First-principles data

Q: What does LDA give for MgSnSi2Sb4 (I-4) (remark: doubtful: it relaxed to a cell whose proportions differ from the given one's by over 8%)?
A: The mean atomic volume is 29.5 Å^3/atom.

Task: estimate the SevenNet-l3i5 (machine-learned potential) result for orthorhombic Mo<sub>4</sub>CoNb (Cmm2).
Answer: mean atomic volume 15.3 Å^3/atom

Q: What does GGA-PBEsol give for FeAsS (P21/c)?
A: The mean atomic volume is 13.9 Å^3/atom.
As measured, it has a volume of 14.62 Å³/atom (diffraction).

Task: estimate the LAK result for orthorhombic VWNbC<sub>3</sub> (Amm2).
Answer: mean atomic volume 10.7 Å^3/atom